Calculated properties

compound	space group	case	method	remark	result	measured
ScGa2AlO6	No. 8	neutral vacant O site (Va_{O}) (next to 1 Ga and 2 Sc), 30-atom host supercell, chemical potentials taken from the elemental phases	revPBE	doubtful: it includes the strain energy of another functional's geometry	E_f 4.5 eV	-
rock salt SrO	-	(110) slab, slab thickness = 5.4 Å	LDA	-	electron affinity (EA) 2.1 eV	SrO (Fm-3m): electron affinity 1 eV
Si2CGe	No. 31	(100) slab, slab thickness = 10.2 Å	PBEsol	-	ionization energy 4.9 eV	-
HfSSe	No. 164	P incorporated on the S sublattice (P_{S}), 12.5% P substitution	r2SCAN+rVV10	-	calculated HOMO-LUMO energy gap ΔEHL 0.000 eV	-
HfTaSSe3	No. 8	2D sheet, layer count 1	vdW-DF	-	WF 5.0 eV	-
rock salt MgS	-	(110) slab, slab thickness = 7.3 Å	PBE+D3(BJ)	-	ionization energy 5.4 eV	-
KNaH2SeS	No. 6	-	PBE	-	hole conductivity effective mass (directional harmonic mean) 0.979 m_0	-
pyrite IrO2	-	-	MACE-MPA-0 (machine-learned potential)	-	atomic volume 10 Å³ per atom	IrO2 (P42/mnm): volume 10.68 Å³/atom (diffraction)